[DFT (PBEsol)] GaAl2P3 [P3m1], -1.5% biaxial strain in the (11-20) plane: strain normal to the (11-20) plane = 0.998 %
[PBE+D3(BJ)] S₃SeSnZr [#156]: formation energy = -1.07 eV per atom
[DFT (PBEsol)] cubic CaO₆Sr₂W, at p = 6 GPa: lattice constant a = 8.104 Å, density = 6.178 g/cm³, mean distance to the nearest neighbour = 2.115 Å, shortest distance from Sr to its first shell of neighbours = 2.868 Å, longest distance from Sr to its first shell of neighbours = 2.868 Å, change in volume = -4.123 %
[DFT (r2SCAN)] PSi, nanosheet, biaxial in-plane strain ε = +2%: mean distance to the nearest neighbour = 2.277 Å, height between the outermost atoms = 4.584 Å, shortest distance from Si to its first shell of neighbours = 2.270 Å, longest distance from Si to its first shell of neighbours = 2.387 Å
[DFT (LDA)] Sb2Ga2PAs3 [R3m]: volume = 25.8 Å³ per atom
[DFT (PBE)] SSeSn₄Te₂ [#10], (001) biaxial strain, ε = +1.5%: lattice constant a = 7.638 Å, lattice constant b = 4.428 Å, lattice constant c = 7.464 Å, density = 5.889 g/cm³, mean distance to the nearest neighbour = 3.039 Å, shortest distance from Sn to its first shell of neighbours = 2.975 Å
[optB88-vdW] Cd₂SSe, nanosheet (remark: doubtful): electron affinity = 4.92 eV
[DFT (PBEsol)] O₅PbW [#38]: density = 7.429 g/cm³, mean distance to the nearest neighbour = 1.935 Å, lattice constant a = 3.815 Å, lattice constant b = 3.787 Å, lattice constant c = 14.57 Å, mean distance from the Pb site to its 5 nearest neighbours = 2.152 Å
[PBE+D3(BJ)] NbS₃SeSn [#156]: volume = 21.3 Å³ per atom
[PET-MAD-S 1.6 (machine-learned potential)] C₄PbSi₃ [#38]: lowest optical phonon at the zone centre (negative if imaginary) = 122.5 cm⁻¹
[GFN1-xTB (tight binding)] Al₂AsP [#156]: volume = 21.4 Å³ per atom
[PBEsol0] Mo₂Se₃Te [#156], (0001) biaxial strain, ε = -0.8%: theoretical band gap = 1.70 eV [experiment: Mo2Se3Te (alloy, P63/mmc): optical gap = 1.42 eV (1 layer, photoluminescence peak)]